tetragonal ordered Nb0.5Ta0.5C (P4/mmm) / DFT (r2SCAN) / volume 11.2 Å³ per atom
BaCaZr2O6 (I-42m) / DFT (PBE) / volume 14.2 Å³ per atom
wurtzite indium monophosphide (P63mc) / DFT (PBEsol) (remark: without LO-TO splitting) / highest zone-center phonon 326 cm⁻¹; vs measured: InP (zinc blende, F-43m): highest zone-centre phonon 305 cm⁻¹ (single crystal, 300 K, Raman scattering)
CaZrO3 (P3m1), +2% biaxial strain in the (0001) plane, other dimensions held / GW (G₀W₀@PBE) / computed band gap 5.25 eV
cubic NbN (niobium(III) nitride) (Fm-3m) / DFT (PBEsol) (remark: doubtful) / mean Fermi velocity 8.446 10⁵ m/s
tetragonal Li2BaTa2O7 (I4/mmm) / PBE0@PBE / computed band gap 4.69 eV
tetragonal CuO (copper monoxide) (P42/mmc) / DFT (PBEsol) / formation energy -0.65 eV per atom; vs measured: CuO (C2/c): formation enthalpy -157 kJ/mol (298 K)
monoclinic PbSi3C2Ge2 (Cm), +0.5% (001) biaxial strain / DFT (PBEsol) / volume 18.0 Å³ per atom
tetragonal RuFe2Pd (P4/mmm), at 8 GPa / DFT (PBEsol) (remark: doubtful) / density of states within about 0.4 eV of the Fermi level 1.246 states/eV per atom / largest spin moment on one atom 2.699 μB
trigonal TiS2 (titanium disulphide) (P-3m1), in the SnS2 lattice / MS2 / computed band gap 0.52 eV; vs measured: unstrained TiS2 (CdI2 type, P-3m1): band gap 0.3 eV (single crystal)
Hf5N5O2 (C2/m), -0.8% biaxial strain in the (001) plane / DFT (PBE) / longest distance from Hf to its first shell of neighbours 2.426 Å / strain normal to the (001) plane 0.598 %
trigonal MoReS3Te (P3m1), at 1.5 GPa / PBE+D3(BJ) / change in volume -2.946 %